When gray As (R$\bar{3}$m) is calculated with vdW-DF3-opt2, the isotropic shear modulus is 32.4 GPa, the isotropic Young's modulus is 79.4 GPa, the isotropic Poisson's ratio is 0.224, the elastic constant C11 is 132 GPa, the elastic constant C12 is 42.2 GPa and the elastic constant C13 is 29.1 GPa. In experiments on it, the Young's modulus is 75.8 GPa, the C11 is 123.6 GPa (295 K, quoted from Pace et al.), the C12 is 30.3 GPa (trigonal, single crystal, 298 K) and the C13 is 64.3 GPa (single crystal, ultrasonic pulse echo).
We ran vdW-DF3-opt2 on K2Mg(CO3)2 (R-3m) and found that its isotropic shear modulus is 26.4 GPa, its isotropic Young's modulus is 69.8 GPa, its isotropic Poisson's ratio is 0.320, its elastic constant C11 is 178 GPa, its elastic constant C12 is 55.7 GPa and its elastic constant C13 is 31.9 GPa.
When NaCl-type RbI is calculated with DFT (r2SCAN), the isotropic shear modulus is 5.53 GPa, the isotropic Young's modulus is 14.2 GPa, the isotropic Poisson's ratio is 0.285, the elastic constant C11 is 27.6 GPa, the elastic constant C12 is 2.8 GPa and the elastic constant C13 is 2.8 GPa. In experiments on RbI (Fm-3m), the shear modulus is 5 GPa, the Young's modulus is 13 GPa (polycrystal, 298 K), the Poisson's ratio is 0.303 (isotropic average of measured elastic constants), the C11 is 25.6 GPa (single crystal, 298 K, adiabatic) and the C12 is 3.4 GPa.
We ran vdW-DF-cx on rock-salt NaCl (Fm$\bar{3}$m) and found that its isotropic shear modulus is 15.5 GPa, its isotropic Young's modulus is 38.4 GPa, its isotropic Poisson's ratio is 0.237, its elastic constant C11 is 54.7 GPa, its elastic constant C12 is 9.2 GPa and its elastic constant C13 is 9.2 GPa. As measured, it has a shear modulus of 14.4 GPa (halite), a Young's modulus of 40 GPa (polycrystal, hot forged), a Poisson's ratio of 0.26 (rocksalt), a C11 of 48.7 GPa (single crystal, 300 K) and a C12 of 12.88 GPa (NaCl type, single crystal, 300 K).
We ran PBE+D3 on α-Mg$_{3}$Bi$_{2}$ (P$\bar{3}$m1) and found that its isotropic shear modulus is 18.0 GPa, its isotropic Young's modulus is 47.2 GPa, its isotropic Poisson's ratio is 0.310, its elastic constant C11 is 66.3 GPa, its elastic constant C12 is 36.1 GPa and its elastic constant C13 is 23.0 GPa. In experiments on it, the shear modulus is 13.4 GPa (resonant ultrasound spectroscopy) and the Young's modulus is 36 GPa (by resonant ultrasound spectroscopy).
We ran DFT (r2SCAN) on bromargyrite (AgBr) and found that its isotropic shear modulus is 10.1 GPa, its isotropic Young's modulus is 28.2 GPa, its isotropic Poisson's ratio is 0.396, its elastic constant C11 is 66.3 GPa, its elastic constant C12 is 35.0 GPa and its elastic constant C13 is 35.0 GPa. Experimentally, it has a shear modulus of 8.7 GPa (isotropic-solid value), a Young's modulus of 25.3 GPa, a Poisson's ratio of 0.401 (treated as isotropic solid), a C11 of 56 GPa (single crystal, 298 K) and a C12 of 32.8 GPa (rock salt, single crystal).
We ran vdW-DF3-opt2 on hcp Tb (P6$_{3}$/mmc) and found that its isotropic shear modulus is 24.3 GPa, its isotropic Young's modulus is 61.2 GPa, its isotropic Poisson's ratio is 0.260, its elastic constant C11 is 74.2 GPa, its elastic constant C12 is 23.4 GPa and its elastic constant C13 is 25.6 GPa. In experiments on it, the shear modulus is 22.1 GPa (α, 298 K), the Young's modulus is 57.5 GPa (low reliability), the Poisson's ratio is 0.261, the C11 is 67.88 GPa (single crystal, 295 K, ultrasonic pulse superposition), the C12 is 25 GPa (single crystal) and the C13 is 22.99 GPa (single crystal, 295 K, ultrasonic pulse superposition).
We ran HSE06+D3 on alpha-Ti (P6$_{3}$/mmc) and found that its isotropic shear modulus is 78.3 GPa, its isotropic Young's modulus is 198 GPa, its isotropic Poisson's ratio is 0.264, its elastic constant C11 is 246 GPa, its elastic constant C12 is 92.8 GPa and its elastic constant C13 is 84.2 GPa. When it is measured, the shear modulus is 43.8 GPa (293 K), the Young's modulus is 120 GPa (polycrystal, 99.4 wt.% purity), the Poisson's ratio is 0.33 (alpha, hcp, commercially pure), the C11 is 162 GPa (hcp alpha, single crystal, ultrasonic), the C12 is 92 GPa (hcp, single crystal, 298 K) and the C13 is 69 GPa (hcp).